DFT results

Calculations on GeSi4 (R3m) (+1% uniaxial strain along [0001]) with PBE yield an a of 3.897 Å, a unit-cell parameter c of 48.24 Å, a mass density of 2.905 g/cm³, an average distance from each atom to its closest neighbor of 2.385 Å, a shortest Ge–X distance (X in the first shell) of 2.404 Å and a distance from Ge to its farthest first-shell neighbor of 2.440 Å.

With PBEsol, we obtain for Li2ZrMoO4 (P-6m2) (+3% biaxial strain in the (0001) plane) an a of 3.021 Å, a unit-cell parameter c of 10.35 Å, a mass density of 5.378 g/cm³, an average distance from each atom to its closest neighbor of 2.087 Å, a shortest Zr–X distance (X in the first shell) of 2.217 Å and a distance from Zr to its farthest first-shell neighbor of 2.217 Å.

Calculations on CdZnSSe (P3m1) (-1% biaxial strain in the (0001) plane) with PBE yield an a of 4.079 Å, a unit-cell parameter c of 6.806 Å, a mass density of 4.891 g/cm³, an average distance from each atom to its closest neighbor of 2.435 Å, a shortest S–X distance (X in the first shell) of 2.350 Å and a distance from S to its farthest first-shell neighbor of 2.540 Å.

With PBEsol, we obtain for SiSe₂ (silicon diselenide) (P3₁21, trigonal) ((0001) in-plane biaxial strain of +0.5%) an a of 5.998 Å, a unit-cell parameter c of 7.187 Å, a mass density of 4.139 g/cm³, an average distance from each atom to its closest neighbor of 2.305 Å, a shortest Se–X distance (X in the first shell) of 2.305 Å and a distance from Se to its farthest first-shell neighbor of 2.310 Å. As measured, unstrained SiSe2 (Ibam) has a density of 3.65 g/cm³.

With PBEsol, we obtain for AlGa₃In₂Sb₆ (Pmm2, orthorhombic) ((100) in-plane biaxial strain of -2.4%) an a of 4.510 Å, a unit-cell parameter b of 12.98 Å, a unit-cell parameter c of 6.109 Å, a mass density of 5.555 g/cm³, an average distance from each atom to its closest neighbor of 2.653 Å and a shortest In–X distance (X in the first shell) of 2.764 Å.

With PBEsol, we obtain for VTaTi₂C₄ (C2/m, monoclinic) ((001) in-plane biaxial strain of -3%) an a of 9.786 Å, a unit-cell parameter b of 2.953 Å, a unit-cell parameter c of 5.347 Å, a mass density of 8.200 g/cm³, an average distance from each atom to its closest neighbor of 2.084 Å and a shortest Ti–X distance (X in the first shell) of 2.084 Å.

Calculations on ordered Sn₀.₅Ge₀.₅S₂ (I4̄, tetragonal) with PBEsol yield an a of 5.696 Å, a unit-cell parameter c of 9.406 Å, a mass density of 3.478 g/cm³, an average distance from each atom to its closest neighbor of 2.256 Å, a shortest S–X distance (X in the first shell) of 2.223 Å and a distance from S to its farthest first-shell neighbor of 2.418 Å.

With PBEsol, we obtain for Ni₅Hf (F4̄3m, cubic) an a of 6.579 Å, a mass density of 11.01 g/cm³, an average distance from each atom to its closest neighbor of 2.448 Å, a shortest Hf–X distance (X in the first shell) of 2.729 Å and a distance from Hf to its farthest first-shell neighbor of 2.849 Å. As measured, Ni5Hf (F-43m) has a = 6.69 Å (fcc).

With PBEsol, we obtain for VTaC₂ (P6₃mc, hexagonal) (P = 5 GPa) an a of 3.513 Å, a unit-cell parameter c of 8.761 Å, a mass density of 9.076 g/cm³, an average distance from each atom to its closest neighbor of 1.981 Å and a mean bond length between the V site and its 4 nearest neighbours of 2.007 Å.

Calculations on hexagonal rhenium diboride (+1% [11̄00] uniaxial strain) with PBEsol yield an a of 2.915 Å, a unit-cell parameter c of 7.457 Å, a mass density of 12.65 g/cm³, an average distance from each atom to its closest neighbor of 1.957 Å, a shortest Re–X distance (X in the first shell) of 2.224 Å and a distance from Re to its farthest first-shell neighbor of 2.258 Å. Experiment gives unstrained ReB2 (P63/mmc) a = 2.9, c = 7.476 Å (powder X-ray diffraction) and a density of 12.7 g/cm³.

Calculations on Y2Al5BN8 (P3m1) (at 6 GPa) with PBE yield an a of 3.198 Å, a unit-cell parameter c of 20.66 Å, a mass density of 3.953 g/cm³, an average distance from each atom to its closest neighbor of 1.867 Å, a shortest Y–X distance (X in the first shell) of 2.100 Å and a distance from Y to its farthest first-shell neighbor of 2.314 Å.

With PBEsol, we obtain for SnZn₂Hg (F4̄3m, cubic) (P = 2 GPa) an a of 6.802 Å, a mass density of 9.499 g/cm³, an average distance from each atom to its closest neighbor of 2.945 Å, a shortest Zn–X distance (X in the first shell) of 2.945 Å, a distance from Zn to its farthest first-shell neighbor of 2.945 Å and a volume change of -2.978 %.